Simulation summary

Sc<sub>2</sub>AuO<sub>2</sub> (No. 139) was studied in MACE-MPA-0 (machine-learned potential) (remark: doubtful: it relaxed to a cell whose proportions differ from the given one's by over 8%), where its formation energy equals -2.6 eV per atom.

CsRb<sub>3</sub>TeHI (No. 44) was studied in r2SCAN+D4, where its average high-frequency dielectric constant equals 3.188 and its polarization-averaged long-wavelength refractive index equals 1.786.

Ta<sub>3</sub>In (No. 123) ((100) in-plane biaxial strain of +2.4%, no out-of-plane cell relaxation) was studied in rev-vdW-DF2, where its minimum optical phonon frequency ω<sub>min</sub> at the Γ point (imaginary modes negative) equals 98.13 cm-1.

Within DD-r2SCANH, CuBiW2O8 (P1) (-1% biaxial strain in the (001) plane) is found to have a computed smallest direct gap of 2.514 eV. In experiments on unstrained CuBiW2O8 (P1), the smallest direct gap is 1.91 eV (powder, UV-visible absorption).

Within PET-OMAD-S (machine-learned potential), Nb<sub>3</sub>MoAl<sub>2</sub>C<sub>2</sub> (No. 156) is found to have a formation energy of -0.5 eV per atom.

Within PET-MAD-S 1.6 (machine-learned potential), Cs<sub>3</sub>Ga<sub>3</sub>Sb<sub>2</sub>AsH<sub>3</sub> (No. 146) is found to have a formation energy of -0.4 eV per atom.

HfSn2Se5Te (Cm) was studied in rVV10, where its bulk modulus B equals 31 GPa.

C1b MnRhSb was studied in SevenNet-l3i5 (machine-learned potential), where its average volume per atom equals 19 Å³ per atom. Measurements on it find a volume of 19.34 Å³/atom (diffraction).

Ga<sub>2</sub>AlB<sub>2</sub>As<sub>5</sub> (No. 160) was studied in r2SCAN+rVV10+SOC, where its formation energy equals -0.1 eV per atom.

CsKPdCl<sub>4</sub> (No. 47) was studied in PBEsol (remark: without LO-TO splitting), where its ω<sub>max</sub>(Γ) equals 333 cm-1.

chalcopyrite zinc tin nitride (No. 122) (under biaxial strain of -1% in the (001) plane) was studied in M06-SX, where its computed E<sub>gap</sub> equals 1.6 eV.

TiMoSSe<sub>3</sub> (No. 156) was studied in GFN1-xTB (tight binding) (remark: doubtful: it relaxed to a cell whose proportions differ from the given one's by over 8%), where its average volume per atom equals 19 Å³ per atom.

Within optPBE-vdW, MgSn<sub>5</sub> (No. 155) is found to have an average DOS within approximately ±0.2 eV of the Fermi level of 0.549 states/eV per atom.

Within HSE06, MgCu2SnSSe3 (Cm) is found to have a computed smallest direct gap of 1.149 eV and a hole effective mass (harmonic mean over directions) of 0.366 m₀.

Cd<sub>6</sub>STe<sub>5</sub> (No. 21) was studied in PBEsol, where its hole effective mass (harmonic mean over directions) equals 0.148 m₀, its Hill-averaged shear modulus G<sub>H</sub> equals 14.47 GPa, its VRH Young's modulus equals 39.10 GPa, its Poisson's ratio (Voigt–Reuss–Hill average) equals 0.351 and its polycrystalline P-wave velocity equals 3.316 km s⁻¹.

BaSr<sub>3</sub>Ca<sub>4</sub>Sn<sub>4</sub> (No. 6) was studied in PBEsol, where its formation energy equals -0.7 eV per atom.

SrAuPtSi<sub>2</sub> (No. 119) (same cell size and shape as SrAuCuSi<sub>2</sub>) was studied in PBEsol, where its ρ × λ parallel to the c axis equals 13.37 10⁻¹⁶ Ω m².

Within WC, RbAu<sub>3</sub>Te<sub>2</sub> (No. 164) (remark: doubtful: it relaxed to a cell whose proportions differ from the given one's by over 8%) is found to have a hole effective mass (harmonic mean over directions) of 0.423 m₀, a Hill-averaged shear modulus G<sub>H</sub> of 10.24 GPa, a VRH Young's modulus of 26.21 GPa, a second-order elastic constant C<sub>11</sub> of 40.67 GPa and a second-order elastic constant C<sub>12</sub> of 21.71 GPa.

Within vdW-DF-cx, ZnZr (P4/nmm) (remark: doubtful: it includes the strain energy of another functional's geometry) is found to have a formation energy of -0.2 eV per atom.

CaIr<sub>2</sub>C<sub>2</sub> (No. 70) was studied in MACE-MPA-0 (machine-learned potential), where its minimum optical phonon frequency ω<sub>min</sub> at the Γ point (imaginary modes negative) equals 60.83 cm-1.

LaY3C8 (Immm) was studied in vdW-DF2, where its computed E<sub>gap</sub> equals 0.0 eV.

Within r2SCAN+D3(BJ)-ATM, CsK<sub>4</sub>CuO<sub>2</sub>Se (No. 123) (under uniaxial strain of -1.5% in the [001] direction) is found to have a static relative permittivity of 8.

Within PBEsol, Mg<sub>5</sub>S<sub>4</sub>Te (No. 119) (remark: without LO-TO splitting) is found to have an ω<sub>max</sub>(Γ) of 379 cm-1.

Within PBEsol, LaTiZnGe2 (I-4m2) is found to have an average DOS within approximately ±0.2 eV of the Fermi level of 0.805 states/eV per atom, a spin polarisation in the vicinity of the Fermi level of 4.08 %, a Hill-averaged shear modulus G<sub>H</sub> of 51.72 GPa, a VRH Young's modulus of 130.5 GPa, a second-order elastic constant C<sub>11</sub> of 150.3 GPa and a second-order elastic constant C<sub>12</sub> of 69.72 GPa.